Computed values

LaAgMg4In [P4/mmm] was studied in PET-OMAD-S (machine-learned potential), where its atomic volume equals 24.3 Å^3/atom.
Within HSE06 hybrid DFT, F6InNaZr [P312, #149] is found to have an atomic volume of 19.4 Å^3/atom.
ordered Sn0.25Ge0.25Si0.5O2 [P2/m, #10] was studied in r2SCAN+rVV10, where its effective mass of electrons equals 0.33 m0.
NV2Zn [R-3m, #166] was studied in PET-OMat-S (machine-learned potential), where its bulk modulus K equals 140 GPa.
Within HSE06 hybrid DFT, Al3MoRu4 [P4/mmm, #123] is found to have an average DOS within approximately ±0.2 eV of the Fermi level of 0.228 states/eV per atom, a G_Hill of 135.3 GPa, a VRH Young's modulus of 344.8 GPa, a C11 of 441.1 GPa, a C12 of 167.3 GPa and a C13 of 154.0 GPa.
Within DFT (PBEsol), ordered AlAs0.4Sb0.6 [R3m, #160] is found to have a vt (polycrystal) of 2.807 km/s and an elastic Debye temperature θD of 311.6 K.
Within DFT (PBEsol), AuIn2Pd [P4/mmm, #123] (at 5 GPa) (remark: without LO-TO splitting) is found to have a highest optical phonon frequency at Γ of 165 cm^-1.
MgPd2Ti [Fm-3m, #225] was studied in rSCAN, where its atomic volume equals 15.6 Å^3/atom.
In experiments on S (Fddd), the volume is 25.78 Å³/atom (diffraction). Within vdW-DF3-opt1, S [Cmcm, #63] is found to have an atomic volume of 23.0 Å^3/atom.
Within PET-MAD-S 1.6 (machine-learned potential), ordered In0.2Ga0.4Al0.4P [I-4m2, #119] is found to have a C44 of 57.65 GPa, a Poisson's ratio from the Hill-averaged bulk and shear moduli of 0.257, a Vickers hardness predicted by an empirical model of 6.712 GPa, a longitudinal sound speed in the polycrystalline material of 6.150 km/s, a vt (polycrystal) of 3.516 km/s and an elastic Debye temperature θD of 419.0 K.
Within r2SCAN+D3(BJ)-ATM, AuO2Y [R-3m, #166] (remark: without LO-TO splitting) is found to have a highest optical phonon frequency at Γ of 663 cm^-1.
NbO6ScSr2 [C2/m, #12] was studied in DFT (PBEsol) (remark: without LO-TO splitting), where its highest optical phonon frequency at Γ equals 806 cm^-1.
As measured, unstrained AsB (F-43m) has a smallest direct gap of 4.12 eV (298 K, ellipsometry). wurtzite AsB [P63mc, #186] (-0.5% biaxial strain in the (10-10) plane) was studied in DD-r2SCANH, where its calculated smallest direct gap equals 2.961 eV.
Rb2SnZn2Te4 [C2/m] was studied in HSE06 hybrid DFT, where its calculated smallest direct gap equals 1.423 eV.
Within DFT (PBEsol), ordered LiCaAs0.5P0.5 [P-4m2, #115] is found to have a relative permittivity εr (electronic contribution, averaged over directions) of 6.500, a polarization-averaged long-wavelength refractive index of 2.549 and a double refraction (ne − no) of 0.002.
Cu3O [P-31m, #162] was studied in r2SCAN meta-GGA (remark: without LO-TO splitting), where its highest optical phonon frequency at Γ equals 437 cm^-1.